Simulation summary

With DFT-HSE06, we obtain for Cu2MgNa2Se6Si2 [C2] a calculated band-gap energy of 2.74 eV.
Calculations on As2CdZn2 [P4_2/nmc] with DFT-r2SCAN yield a crystal density of 5.89 g/cm^3, a decomposition energy (negative if stable) of 4 meV/atom and a cohesive energy of 2.15 eV per atom.
Calculations on As35Ga18In17MnS [Pm] with r²SCAN+rVV10 yield a maximum on-site magnetic moment of 4.14 μ_B, a saturation magnetization of 0.00 T and a FM stabilisation energy against the most favourable competing order of -4 meV per magnetic atom.
Calculations on α-NaO3V with DFT-PBEsol yield a ΔE_f of -2.33 eV per atom. Experiment gives it a formation enthalpy of -1151 kJ/mol (298 K).
With r²SCAN+rVV10, we obtain for β-Lu2O7Si2 a calculated band-gap energy of 5.19 eV. As measured, it has an optical gap of 7.15 eV (10 K, exciton peak in synchrotron VUV luminescence excitation).
With r²SCAN+rVV10, we obtain for Cs2Se4SnZn [P4_2/mcm] a bulk modulus B of 34 GPa.
Calculations on CoNi2OsRh2Pt3 [I4mm] with DFT-r2SCAN (remark: the magnetic order is undecided) yield a magnetic moment per atom of 0.00 μ_B/atom.
Calculations on Au2Br2Cs3K [P4/mmm] with r²SCAN+rVV10 yield a modulus of rigidity (G) of 11 GPa and a Young's modulus E of 28 GPa.
Calculations on PtAg [P-6m2] with DFT-PBEsol yield a ΔE_f of -0.04 eV per atom.
Calculations on a Cs2Cu2O6SiTi(010) slab [P2/c] with r²SCAN+rVV10 yield an IE (semilocal DFT) of 1.72 eV and an electron affinity E_ea calculated with a semilocal XC functional of 0.19 eV.
With the study of a defect in HSE06 (on r²SCAN's structures), we obtain for a Zr atom occupying a Sc lattice site (Zr_Sc) in wolframite-type O4ScTa a dopant donor level below the CBM (HSE06) of 0.47 eV and an ionisation energy of the defect's deepest level with respect to the nearer band edge (HSE06) of 0.47 eV.
With r²SCAN+rVV10, we obtain for an Al2In4MgP8Si(021) slab [P2] (a different cut) (remark: may be polar) a surface energy per unit area of 0.99 J/m^2.
Calculations on a CuGdHg10S8Se4(011) slab [P1] with r²SCAN+rVV10 yield a surface energy per unit area of 0.41 J/m^2.
With derived from HSE06, and from the study of self-trapping (r²SCAN, with the carrier's self-interaction removed), with any spin-orbit correction, we obtain for BiO6SbSc2 [R3] a calculated E_g (incl. any SOC shift) − STH level depth of 2.54 eV.
Calculations on CGdLi17O35Ta18 [Cm] with DFT-r2SCAN (remark: the magnetic order is undecided) yield a magnetic moment per atom of 0.10 μ_B/atom.
With G₀W₀@r²SCAN, we obtain for InS [Pnnm] (start: r²SCAN) a G0W0-corrected r2SCAN minimum direct band gap of 2.71 eV and an energy difference between the lowest direct and fundamental quasiparticle gaps (G₀W₀, r²SCAN starting point) of 0.28 eV. In the lab, it shows a smallest direct gap of 2.58 eV (orthorhombic, single crystal, 10 K, optical absorption).
Calculations on BFeTa [P-62m] with DFT-r2SCAN yield a maximum on-site magnetic moment of 1.64 μ_B, a saturation magnetization of 0.12 T, a magnitude of the spin polarisation P at the Fermi energy of 28 % and a FM stabilisation energy against the most favourable competing order of -107 meV per magnetic atom.
Calculations on TiWO5 [C2/m] with r²SCAN+U yield a bulk modulus B of 158 GPa.
With DFT-r2SCAN, we obtain for rock salt NNd (spin-unpolarized) a ΔE_f of -1.59 eV per atom. As measured, NNd (rock salt, Fm-3m) has a formation enthalpy of -327 kJ/mol.
With r²SCAN+rVV10, we obtain for Ca3Cs4I10 [I4/mmm] a crystal density of 3.98 g/cm^3, a decomposition energy (negative if stable) of 26 meV/atom and a cohesive energy of 3.25 eV per atom.
Calculations on B2Ir5Y2 [R-3m] with DFT-r2SCAN yield a ΔE_f of -0.81 eV per atom.
Calculations on CdSe4Zn3 [P-43m] with r²SCAN+rVV10 yield a mean atomic volume of 23.8 A^3/atom.
Calculations on a Zn9C8H12Cl18(203) slab [C2] with DFT-r2SCAN yield a surface energy per unit area of 0.23 J/m^2.
With DFT-r2SCAN, we obtain for an interstitial H atom (H_i) in Co2Nb3Ni2Sn4V [Cmm2] (remark: in a cell of 12 atoms) a H binding energy (one added atom) of -0.53 eV and a volume occupied by a single inserted H atom of 3.8 Å³.
Calculations on BeBi7CuPd15 [P1] with DFT-r2SCAN yield a mean atomic volume of 18.2 A^3/atom.
With DFT-HSE06, we obtain for Ni2O7Tb2 [Fd-3m] (remark: 4f levels left out) a calculated band-gap energy of 1.75 eV.
With DFT-r2SCAN, we obtain for MnSiZr [P-62m] a maximum on-site magnetic moment of 3.25 μ_B, a saturation magnetization of 0.64 T, a magnitude of the spin polarisation P at the Fermi energy of 45 % and a FM stabilisation energy against the most favourable competing order of 89 meV per magnetic atom.
With DFT-r2SCAN, we obtain for Bi2WO6 [C2/m] a high-frequency dielectric constant ε_∞ (r2SCAN) of 6.14.
Calculations on As7Ba2I [P2_13] with DFT-r2SCAN yield a mean atomic volume of 30.8 A^3/atom.
With DFT-PBEsol, we obtain for Nb2Sc3Si3 [P6_3/mcm] a mean atomic volume of 17.5 A^3/atom.
With DFT-r2SCAN, we obtain for N10Zr9 [R-3m] a crystal density of 6.98 g/cm^3, a decomposition energy (negative if stable) of 116 meV/atom, a cohesive energy of 7.00 eV per atom and a DOS(E_F) of 0.12 per eV per atom.
Calculations on TlCl3 [C2/m] with r²SCAN+rVV10 yield a ΔE_f of -0.94 eV per atom. Experimentally, it has a formation enthalpy of -315.06 kJ/mol (298 K).